Simulation summary

With PET-OMat-S (machine-learned potential), we obtain for A15 niobium-germanium a bulk elastic modulus of 161 GPa.

Calculations on ordered Cd0.5Zn0.5GeAs2 [I-4] ([001] axis strained uniaxially by +0.8%) with optPBE-vdW yield an E(ε) − E(0) of 0.247 meV atom⁻¹ and a uniaxial normal stress (compression negative) of 0.398 GPa.

Calculations on Cu2CdGeSe2Te2 [Fmm2] with PET-OMAD-S (machine-learned potential) yield a bulk elastic modulus of 56 GPa.

Calculations on Hf2ZrNbS8 [P3m1] (+1.6% uniaxial strain along [1-100], other dimensions held) with HSE06+D3(BJ) yield a calculated band-gap energy of 0.0 eV.

Calculations on ScPtAg2 [P4/mmm] with PBEsol (remark: without LO-TO splitting) yield a top zone-centre optical mode of 211 1/cm.

Calculations on CoPd2 intermetallic [Immm] with PBEsol yield a frequency of the lowest Γ-point optical mode (negative values denote imaginary frequencies) of 136.3 1/cm.

With HSE06, we obtain for Li2MnCl4 (lithium manganese chloride) [I-42m] (biaxially strained by +2.4% in the (001) plane) a net spin moment of 0.7 μB/atom.

Calculations on Ta4Ir5P5 (tantalum iridium phosphide) [I-4] (4 GPa) with PBE0 yield a calculated band-gap energy of 2.4 eV.

Calculations on AgCu3Al6 intermetallic [P3m1] with SevenNet-0 (machine-learned potential) yield a bulk elastic modulus of 98 GPa.

Calculations on Mg3Al2P4 (magnesium aluminum phosphide) [C2/c] (1.5 GPa) with HSE06 yield a calculated band-gap energy of 1.9 eV.

With PET-OMat-S (machine-learned potential), we obtain for RuCo4Si5 (ruthenium cobalt silicide) [Cmmm] a mean atomic volume of 11 Å^3/atom.

With WC, we obtain for Sc2AgMg intermetallic [Cmcm] (remark: doubtful: it includes the strain energy of another functional's geometry) an E_form of -0.2 eV atom⁻¹.

Calculations on CoFe8Pt3 intermetallic [P2/m] with PBEsol+DMFT yield a largest long-lived d-shell local moment in the paramagnetic state of 2.116 μB and a maximum equal-time d-shell moment of 2.552 μB.

With r2SCAN, we obtain for Y4PbPTe2 [Imma] a mean atomic volume of 28 Å^3/atom.

With rev-vdW-DF2, we obtain for gallium selenide (GaSe) [Pnnm] a mean atomic volume of 23 Å^3/atom. Measurements on GaSe (P63/mmc) find a volume of 24.24 Å³/atom (diffraction).

With rVV10, we obtain for C12H24MnN6O2S4 [P21/c] (remark: without LO-TO splitting) a top zone-centre optical mode of 3347 1/cm.

Calculations on ordered GaAsSe1.5Te1.5 [P2/m] ([010] axis strained uniaxially by +0.5%) with HSE06 yield a density of electronic states g(E) within roughly 0.2 eV on either side of the Fermi level of 0.240 states/eV per atom.

Calculations on L12 Pd3Sn [Pm-3m] with PET-OMat-S (machine-learned potential) yield a mean atomic volume of 16 Å^3/atom. In the lab, it shows a volume of 15.61 Å³/atom (diffraction).

Calculations on Au8Ge (gold germanide) [I4/mmm] with r²SCAN+rVV10+SOC yield an E_form of 0.1 eV atom⁻¹.

With PBEsol, we obtain for tin ditelluride (SnTe2) [Pnnm] a D_calc of 6.206 g/cm³, an average distance from each atom to its closest neighbor of 2.923 angstrom, a lattice parameter a of 5.681 angstrom, a lattice constant b of 8.048 angstrom, a length of lattice vector c of 4.377 angstrom and an average nearest-neighbor distance at the 6-coordinate Sn site of 3.100 angstrom.

Calculations on CuC4N6 [P42/mnm] (using the MnC4N6 cell parameters) with LDA (remark: doubtful) yield an orientationally averaged effective hole mass (harmonic average) of 2.577 m0.

Calculations on Bi2S2Te [R3m] with r²SCAN+D3(BJ) yield a me* of 0.24 m0.

Calculations on orthorhombic MnAl6 (+3.6% shear deformation between [001] and [100]) with r2SCAN yield a density of electronic states g(E) within roughly 0.4 eV on either side of the Fermi level of 0.317 states/eV per atom, an E(ε) − E(0) of 3.919 meV atom⁻¹ and a tangential stress of 2.316 GPa.

With r2SCAN, we obtain for NiTa2O6 [Cmmm] (remark: not the ground state) a mean atomic volume of 11 Å^3/atom. When NiTa2O6 (P42/mnm) is measured, the volume is 11.33 Å³/atom (diffraction).

With HSE06+BSE, we obtain for Ruddlesden-Popper Ba2SnO4 [I4/mmm] (+2% uniaxial strain along [110], other dimensions held) a 589 nm reflectivity of 13.18 % and a n at 589 nm of 2.140.

With PBEsol, we obtain for RuIn2 intermetallic [P4/mmm] an E_form of -0.1 eV atom⁻¹.

With HSE06, we obtain for Ta2Re intermetallic [I4/mmm] a θD from the mean sound velocity of 371.9 K.

Calculations on SnSSe [Ima2] with optB88-vdW (remark: doubtful) yield an orientationally averaged effective hole mass (harmonic average) of 0.593 m0.

With vdW-DF, we obtain for Ruddlesden-Popper Ba2ZrO4 [I4/mmm] a calculated Eg (direct) of 3.270 eV.

With rev-vdW-DF2, we obtain for F [Fmmm] (at 2 GPa) a me* of 1.29 m0.

With r2SCAN, we obtain for HfV2N (hafnium vanadium nitride) [Cmc21] (using the HfTi2N cell parameters) a density of electronic states g(E) within roughly 0.2 eV on either side of the Fermi level of 0.792 states/eV per atom.

Calculations on MnIrCoPb intermetallic [F-43m] with PET-OMat-S (machine-learned potential) yield a bulk elastic modulus of 143 GPa.